According to PBEsol, hexagonal Pt₆Ge₂Si (space group P6̄) (biaxially strained by -2.4% in the (112̄0) plane) has an average volume per atom of 15 A^3/atom. According to LDA, CuAu-I ordered GaInAs₂ (space group P4̄m2) has an average volume per atom of 25 A^3/atom. At the PBEsol level, hexagonal VTi₆SiC₄ (space group P6̄m2) (biaxially strained by +2% in the (101̄0) plane) shows an average volume per atom of 12 A^3/atom. According to PBEsol, monoclinic Hf₃CN₂ (space group P2₁/m) (biaxially strained by -2% in the (001) plane) has an average volume per atom of 11 A^3/atom. According to PBE+D3(BJ), hexagonal SbVSe₄ (space group P6̄m2) (alternating spin-up and spin-down (101̄0) planes) has an average volume per atom of 22 A^3/atom. At the LDA level, trigonal ZrTe₂ (space group P3̄m1) (at 3 GPa) shows an average volume per atom of 27 A^3/atom. At the LDA level, orthorhombic NbInO₄ (space group Cmmm) (biaxially strained by +2% in the (001) plane) shows an average volume per atom of 12 A^3/atom. When unstrained NbInO4 (P2/c) is measured, the volume is 11.96 Å³/atom (diffraction). At the MACE-MPA-0 (machine-learned potential) level, monoclinic Ni₄GeSi₃ (space group Pm) shows an average volume per atom of 12 A^3/atom. At the PBE level, B2 MgRh shows an average volume per atom of 15 A^3/atom. As measured, it has a volume of 14.88 Å³/atom (diffraction). According to PET-OMat-S (machine-learned potential), α-Ti has an average volume per atom of 17 A^3/atom. Experimentally, Ti (P63/mmc) has a volume of 17.66 Å³/atom (diffraction). According to SevenNet-l3i5 (machine-learned potential), tetragonal ZnMnMg₂O₄ (space group P4mm) (remark: not the ground state) has an average volume per atom of 10 A^3/atom. At the RPBE+U level, tetragonal CoO (space group P4₂/mmc) (remark: doubtful) shows an average volume per atom of 12 A^3/atom. Experiment gives CoO (Fm-3m) a volume of 9.68 Å³/atom (diffraction). At the r2SCAN+D3(BJ) level, SnO (space group Cmce) (started as Cmce) shows an average volume per atom of 18 A^3/atom. In the lab, SnO (P4/nmm) shows a volume of 18.13 Å³/atom (296 K, diffraction). According to PET-OMat-S (machine-learned potential), trigonal TaHfLaO₆ (space group P312) has an average volume per atom of 15 A^3/atom. According to PBEsol, Li2TaNbO6 (space group Pmm2) has an average volume per atom of 12 A^3/atom. According to MACE-MPA-0 (machine-learned potential), rhombohedral ZnPrPO (space group R3̄m) has an average volume per atom of 18 A^3/atom.